Simulation summary

At the DFT (LDA) level, monoclinic ordered Hf0.5Ti0.5NCl [No. 11] (remark: doubtful: it includes the strain energy of another functional's geometry) shows an energy of formation of -1.98 eV/atom.

According to PET-OMAD-S (machine-learned potential), monoclinic PdAu2Ag [No. 10] has an energy of formation of -0.07 eV/atom.

At the SevenNet-l3i5+D3(BJ) (machine-learned potential) level, ilmenite potassium metaantimonate shows an energy of formation of -1.73 eV/atom.

At the DFT-PBE level, monoclinic NiAgCu4 [No. 8] shows an energy of formation of 0.08 eV/atom.

According to DFT-PBEsol, hexagonal AuBeSb [No. 186] has an energy of formation of 0.04 eV/atom.

According to DFT (r2SCAN), tetragonal Si4C [No. 119] (remark: doubtful: it includes the strain energy of another functional's geometry) has an energy of formation of 0.24 eV/atom.

At the PET-OMat-S (machine-learned potential) level, hexagonal TiNb3C2N2 [No. 187] shows an energy of formation of -0.91 eV/atom.

According to MACE-MPA-0 (machine-learned potential), orthorhombic ordered Sn0.25Ge0.5Si0.25O2 [No. 44] has an energy of formation of -1.98 eV/atom.

According to PET-MAD-S 1.6 (machine-learned potential), monoclinic In5GaP3Sb3 [No. 6] has an energy of formation of -0.25 eV/atom.

According to RPBE, hexagonal ordered In0.25Al0.75 [No. 194] (remark: doubtful: it includes the strain energy of another functional's geometry) has an energy of formation of 0.19 eV/atom.

At the DFT (LDA) level, a freestanding sheet of monoclinic ordered GeAs0.5P0.5 [No. 8] (1 layer thick) (remark: doubtful: it includes the strain energy of another functional's geometry) shows an energy of formation of 0.07 eV/atom.

At the PBE+D3(BJ) level, monoclinic WHf3S5Se3 [No. 6] shows an energy of formation of -1.15 eV/atom.

At the r2SCAN+D3(BJ) level, In2TeSe [R3m] (remark: doubtful: it includes the strain energy of another functional's geometry) shows an energy of formation of -0.53 eV/atom.

At the PET-OMat-S+D3(BJ) (machine-learned potential) level, Y2ScAlN4 [P2/m] shows an energy of formation of -1.67 eV/atom.

At the DFT (r2SCAN) level, cubic ordered Si0.375Ge0.625 [No. 215] shows an energy of formation of 0.01 eV/atom.

According to rev-vdW-DF2, HfZrTiSe6 [R3] (remark: doubtful: it includes the strain energy of another functional's geometry) has an energy of formation of -1.30 eV/atom.

According to SevenNet-0 (machine-learned potential), triclinic Cs4H4Se3SO16 [No. 1] has an energy of formation of -1.28 eV/atom.

At the DFT-PBE level, γ-TiCu [No. 129] (remark: doubtful: it includes the strain energy of another functional's geometry) shows an energy of formation of -0.13 eV/atom. As measured, TiCu (P4/nmm) has a formation enthalpy of -22.25 kJ/mol (calorimetry).

According to DFT (r2SCAN), orthorhombic Lu3TaO7 [No. 20] (remark: doubtful: it includes the strain energy of another functional's geometry) has an energy of formation of -3.70 eV/atom.

According to SevenNet-l3i5 (machine-learned potential), SrSnO3 [Imma] has an energy of formation of -2.21 eV/atom.

According to DFT (r2SCAN), rock-salt yttrium monobismuthide has an energy of formation of -1.14 eV/atom. As measured, YBi (Fm-3m) has a formation enthalpy of -44 kcal/mol (NaCl type).

According to PET-MAD-S 1.6 (machine-learned potential), Ta3Nb2Si5 [Immm] has an energy of formation of -0.15 eV/atom.

At the DFT-PBEsol level, D022 vanadium trialuminide (remark: doubtful: it includes the strain energy of another functional's geometry) shows an energy of formation of -0.28 eV/atom. When it is measured, the formation enthalpy is -111 kJ/mol (at 298 K, by calorimetry).

At the DFT (LDA) level, stephanite (Ag5SbS4) (remark: doubtful: it includes the strain energy of another functional's geometry) shows an energy of formation of -0.12 eV/atom.

At the DFT-PBEsol level, a freestanding sheet of silicon(IV) selenide (remark: doubtful: it includes the strain energy of another functional's geometry) shows an energy of formation of -0.39 eV/atom.

According to DFT-PBEsol, monoclinic ordered Sn0.5Ge0.5 [No. 12] has an energy of formation of 0.10 eV/atom.

At the DFT (r2SCAN) level, orthorhombic Ta2Mo3 [No. 69] (remark: doubtful: it includes the strain energy of another functional's geometry) shows an energy of formation of -0.06 eV/atom.

At the RPBE level, In2PBr [Pmn21] (remark: doubtful: it includes the strain energy of another functional's geometry) shows an energy of formation of -0.18 eV/atom.

According to DFT-PBE, orthorhombic Mn2HgS3 [No. 44] has an energy of formation of -0.39 eV/atom.

At the DFT (r2SCAN) level, a freestanding sheet of chromic bromide (remark: doubtful: it includes the strain energy of another functional's geometry) shows an energy of formation of -1.21 eV/atom.

At the PBE+D3(BJ) level, monoclinic ordered Cd0.4Zn0.6O [No. 8] shows an energy of formation of -1.22 eV/atom.

According to DFT-PBE, rhombohedral ScSbSeTe2 [No. 160] (remark: doubtful: it includes the strain energy of another functional's geometry) has an energy of formation of -0.75 eV/atom.